First-principles data

When Cd2Mg3ZnO6 in Cm is calculated with PBEsol, the density is 4.863 g/cm3, the average nearest-neighbour interatomic distance is 2.008 angstrom, the unit-cell parameter a is 18.04 angstrom, the b lattice parameter is 3.376 angstrom, the c-axis length is 5.148 angstrom and the angle between the a and c axes of the conventional cell is 90.06 deg.
We ran r2SCAN+D3(BJ) on a neutral vacancy on the O sublattice (next to 1 Nb) in tetragonal NbSr2O4 in I4/mmm (35-site supercell, all Δμ = 0 relative to the elemental phases) and found that its formation energy E_f is 6.17 eV.
We ran r2SCAN+D3(BJ) on neutral Cu in an interstitial position in orthorhombic ScY2N3 in Cmc21 (36-site supercell, all Δμ = 0 relative to the elemental phases) and found that its formation energy E_f is 3.04 eV.
We ran vdW-DF2 on the (11-20) surface of Y4InSnC2 in P-6m2 (3.6 Å film) (remark: doubtful: it includes the strain energy of another functional's geometry) and found that its surface formation energy is 0.95 J/m2.
When the (100) facet of monoclinic Nb2S in C2/m (20.4-Å-thick slab) is calculated with PBEsol, the work function Φ is 3.99 eV.
When the (110) facet of elpasolite CrNaK2F6 (11.7-Å-thick slab) is calculated with HISS, the calculated band gap is 6.51 eV.
When substitutional Al on the Si site in monoclinic Gd2SiO5 in P21/c (1 out of 4) is calculated with PBEsol, the calculated largest energy gap near the Fermi level is 3.061 eV and the calculated energy gap between occupied and unoccupied states is 0.000 eV. In the lab, undoped Gd2SiO5 (P21/c) shows a band gap of 5.95 eV.
When substitutional Sn on the Al site in cubic AlCu4Sc in F-43m (1 out of 4) is calculated with r2SCAN+D3(BJ)-ATM, the density of states within about 0.4 eV of the Fermi energy is 0.253 states/eV per atom.
We ran HSE12 on the (11-20) facet of rhombohedral Mg2SeTe in R3m (15.3-Å-thick slab) and found that its calculated band gap is 3.27 eV.
We ran r2SCAN on substitutional Ta on the Ti site (14-fold site) in tetragonal AlInCu2Ni2Ti2 in P-4m2 (1 out of 8) and found that its ΔE_sub is 0.75 eV.
When orthorhombic CdNaRbSe2 in Cccm is calculated with PBEsol, the bulk elastic modulus is 18 GPa.
We ran PBEsol+D3(BJ) on the (100) facet of tetragonal LaBaS2F in P4/nmm (6.3-Å-thick slab) and found that its valence band maximum below the vacuum level is 3.74 eV.